Simulation summary

PBEsol predicts that Hf2PtGe (P21/m) (+0.5% biaxial strain in the (001) plane) has an atomic volume of 19 Å3/atom.
MS0 gives ZrSi2 (P6_422, No. 181) an atomic volume of 17 Å3/atom. When ZrSi2 (Cmcm) is measured, the volume is 16.79 Å³/atom (diffraction).
PBEsol gives La2OSeF2 (R-3m) an atomic volume of 18 Å3/atom.
SevenNet-l3i5 (machine-learned potential) predicts that BiMnAsO5 (P-1, No. 2) has an atomic volume of 15 Å3/atom.
HISS gives TaVS4 (P2/c, No. 13) an atomic volume of 19 Å3/atom.
PBEsol gives Y3ZrO (Pm-3m) an atomic volume of 22 Å3/atom.
r2SCAN gives Al6Cu (C2/m, No. 12) (5 GPa) an atomic volume of 14 Å3/atom.
r2SCAN+SOC gives Sc6Ru3Pt2 (Immm) an atomic volume of 18 Å3/atom.
PBEsol predicts that CuNi4La2Si3 (P-4m2, No. 115) (ε_biax = -1.5% in the (110) plane) has an atomic volume of 16 Å3/atom.
PBEsol gives Ni4Co15Fe (P4/mmm, No. 123) (2.5 GPa) an atomic volume of 10 Å3/atom.
BEEF-vdW gives ZnCa3O (Pm-3m, No. 221) (ε_biax = +2% in the (110) plane) an atomic volume of 24 Å3/atom.
r2SCAN gives ScAl2BN4 (R3m) an atomic volume of 10 Å3/atom.
rev-vdW-DF2 predicts that Zr3WS4Se2Te2 (P3m1, No. 156) has an atomic volume of 23 Å3/atom.
MACE-MPA-0 (machine-learned potential) predicts that PdSnTe3Se (P3m1, No. 156) (ε_biax = +0.75% in the (0001) plane) has an atomic volume of 27 Å3/atom.
r2SCAN predicts that InBi3S6 (Cmc2_1, No. 36) has an atomic volume of 26 Å3/atom.
MACE-MPA-0 (machine-learned potential) gives Ba4AsI5 (Immm) an atomic volume of 48 Å3/atom.
SevenNet-0 (machine-learned potential) predicts that Cu3AlTi (R-3m, No. 166) (37% unlike-species pairs, R-3m ordering) has an atomic volume of 13 Å3/atom.
r2SCAN gives Ga4Na4As3P (P1, No. 1) an atomic volume of 23 Å3/atom.
HSE06 predicts that HfIn2MgO6 (R-3, No. 148) (-0.5% axial strain in the [1-100] direction) has an atomic volume of 12 Å3/atom.
TPSS gives Bi2AsSeCl (I-4m2, No. 119) (1 GPa) an atomic volume of 27 Å3/atom.
PBEsol predicts that IrLa4O7 (C2/m, No. 12) (4 GPa) has an atomic volume of 15 Å3/atom.
PBEsol+D3 gives Sn5Ba3 (Cmcm, No. 63) (ε_biax = +1% in the (001) plane) an atomic volume of 34 Å3/atom. Measurements on unstrained Sn5Ba3 (Cmcm) find a volume of 34.51 Å³/atom (diffraction).
HSE06+D3(BJ) gives C12H16Cl2AuN4O2 (P-1, No. 2) (ε_biax = +1.6% in the (001) plane) an atomic volume of 10 Å3/atom.
PBEsol predicts that Mn2Zr (Fd-3m, No. 227) has an atomic volume of 14 Å3/atom.